Simulation summary

Formula	Symmetry	System	Method	Result	experiment
Rb₂LaBiS₄	P2/m	calcium replacing lanthanum (Ca_La), site fraction 1/4	DFT-HSE06	theoretical maximum gap around the Fermi energy 2.492 eV; theoretical occupied-unoccupied gap 0.000 eV	-
anatase titanium dioxide	-	-	DFT-PBEsol	theoretical maximum gap around the Fermi energy 2.108 eV; theoretical occupied-unoccupied gap 2.108 eV	band gap = 3.2 eV (anatase)
α-cristobalite silica	P4₁2₁2	beryllium replacing silicon (Be_Si), site fraction 1/8	DFT-HSE06	theoretical maximum gap around the Fermi energy 4.627 eV; theoretical occupied-unoccupied gap 1.697 eV; total spin magnetic moment of the cell 2 μB; largest local spin magnetic moment μ_spin 0.409 μB	undoped SiO2 (phase not stated): band gap = 9.0 eV (indirect)
rhombohedral potassium niobate	R3m	bismuth replacing niobium (Bi_Nb), site fraction 1/7	SOGGA	theoretical maximum gap around the Fermi energy 1.816 eV; theoretical occupied-unoccupied gap 1.816 eV	-